Simulation summary

crystal, space group, case, theory, remark, magnetic moment [μB per atom], experimental value
BaRhSeO6, P312, -, DFT (PBEsol), -, 0.11, -
NiPt, Amm2, "+1% strain along [001], no Poisson relaxation", r2SCAN meta-GGA, -, 0.64, "unstrained NiPt (disordered, Fm-3m): saturation moment per atom = 0.25 μB (disordered, vibrating sample magnetometer)"
Ir4NiCu5, P3m1, -, r2SCAN meta-GGA, -, 0.08, -
CoFe4Ni3, C2, -, HSE06 hybrid DFT, -, 2.00, -
Sc2CoVO6, R3, -, HSE06 hybrid DFT, doubtful, 0.20, -
CePt2Zn3, P6/mmm, (0001) in-plane biaxial strain of -1%, PBEsol+SOC, -, 0.02, -
trimanganese silicide, P63/mmc, -, HISS, not the ground state, 2.51, -
Mn5CoSi6, Immm, -, r2SCAN meta-GGA, not the ground state, 0.88, -
Ta2VFe3, R-3m, "under biaxial strain of +4.5% in the (0001) plane, other dimensions fixed", DFT-LDA, -, 0.00, -
Sr2LuFeO6, Fm-3m, (001) in-plane biaxial strain of +2%, TM, not the ground state, 0.30, -
AgCr4MnSe8, F-43m, "under biaxial strain of -2.4% in the (001) plane, other dimensions fixed", v2-sregTM, -, 1.14, -
SrInVF6, P312, lattice fixed to that of CaInVF6, HSE06 hybrid DFT, -, 0.22, -
plutonium monoantimonide, P4/mmm, -, r2SCAN meta-GGA, -, 2.87, PuSb (Fm-3m): saturation moment per atom = 0.335 μB (magnetization along the easy [100] axis)
γ′-AlCo3, -, -, PBEsol+SOC, -, 0.94, -
Rb2TlTb3S6, C2/m, at 1 GPa, HISS, -, 1.50, -
CrAsS2, C2/m, lattice fixed to that of CrSbS2, HSE06 hybrid DFT, -, 0.00, -